Simulation summary

1. Co3Ni [Pm-3m]: r²SCAN maximum atomic magnetic moment μ_max 1.99 Bohr magnetons, saturation magnetisation μ_0M_s 1.71 T, unsigned degree of spin polarisation at E_F 67 %, energy advantage of parallel spin alignment over the best alternative arrangement 172 meV per magnetic atom
2. YAu6Cd [P4/mmm]: GGA-PBE G-modulus 19 GPa, Young's modulus 53 GPa
3. TlNi2S3 [P-3m1]: GGA-PBE formation energy per atom -0.39 eV/atom
4. Li2Pb2O5 [P2_1/m]: r²SCAN magnetic moment per atom 0.00 μ_B/atom
5. monoclinic TiO [C2/m]: r2SCAN+U mean atomic volume 11.1 Å³/atom [experimental value: volume 10.80 Å³/atom (diffraction)]
6. kermesite (Sb2OS2): r2SCAN+D4 computed bandgap 1.37 eV
7. Rb3NCl6 [Immm]: r²SCAN formation energy per atom -1.39 eV/atom
8. Mn2SiO4 [I-4]: r²SCAN maximum atomic magnetic moment μ_max 3.97 Bohr magnetons, saturation magnetisation μ_0M_s 0.00 T, energy advantage of parallel spin alignment over the best alternative arrangement -144.6 meV per magnetic atom [experimental value: Mn2SiO4 (orthorhombic, Pnma): ordered moment 5 μB (for Mn, 4.2 K)]
9. CoIr2Pd2 [R-3m]: r²SCAN calculated density 15.65 g/cc, E_hull (compound itself excluded from the hull) 48 meV/atom, cohesive energy of the solid 5.40 eV/atom, DOS at E_F 0.87 per eV per atom
10. CrTi3O6 [Ia-3]: r2SCAN+U+rVV10 energy advantage of parallel spin alignment over the best alternative arrangement 9 meV per magnetic atom
11. CuFe2AuTe4 [I-42m]: HSE computed bandgap 0.46 eV
12. HgTh2N2S2 [C2/m]: r2SCAN+rVV10 calculated density 8.79 g/cc, cohesive energy of the solid 5.85 eV/atom
13. Yb-124 (Ba2YbCu4O8): r²SCAN calculated density 6.91 g/cc, E_hull (compound itself excluded from the hull) -11 meV/atom, cohesive energy of the solid 4.79 eV/atom, DOS at E_F 0.16 per eV per atom
14. Li4Ni3CoO8 [C2/m]: r²SCAN magnetic moment per atom 0.19 μ_B/atom
15. Ba2CdS3 [Pnma]: r2SCANh computed smallest direct band-gap energy E_g,dir 3.21 eV, calculated density 4.72 g/cc, E_hull (compound itself excluded from the hull) -23 meV/atom
16. EuCuSi [Pnma]: r²SCAN formation energy per atom -0.45 eV/atom